Calculated properties

Formula, Symmetry, System, Theory, Remark, Theoretical band gap [eV], observed
YbNi2Si2, I4/mmm, -, r²SCAN+rVV10, -, 0.00, -
Zr2N2Se, P63/mmc, -0.5% biaxial strain in the (0001) plane, HISS, -, 1.55, -
ordered InTe0.5Se0.5, Cm, +2% [010] uniaxial strain, HSE06+D3, -, 1.02, -
HP3-SiS2, -, +1.12% [110]/[001] shear strain, optB86b-vdW, -, 2.91, -
Mn3ZnS2Te2, Pm, +1.2% shear strain between [001] and [010], HSE, -, 2.16, -
ScBiS3, R3c, -, GLLB-SC, -, 3.06, -
VRh3, Pm-3m, -1.2% [001] uniaxial strain, HSE, -, 0.00, -
SrVP2O8, C2/m, -, rVV10, doubtful: the gap is so narrow that the bands may be crossed or inverted, 0.10, -
AgYAl, P63/mmc, -, DFT-LDA, -, 0.00, -
double perovskite Sr2AlNbO6, -, -, DD-RSH-CAM, -, 5.76, -
ordered Mo0.5W0.5Au5, C2/m, -, HISS, -, 0.00, -
ZnAlAsSe, R3m, -, HSE, -, 2.35, -
A15 V3Si, -, -2% [110] uniaxial strain, r²SCAN, -, 0.00, "unstrained V3Si (Pm-3n): band gap = 0 eV (a metal, no gap)"
ScGa2N3, Imm2, -, HSE, -, 3.67, -
BaSe3, P-421m, at 1 GPa, PBEsol+D3(BJ), -, 0.83, "BaSe3 (P-421m) at ambient pressure: band gap = 1.6 eV (powder, optical absorption edge)"
CaMg2PdPt, Cmcm, -, r²SCAN, -, 0.00, -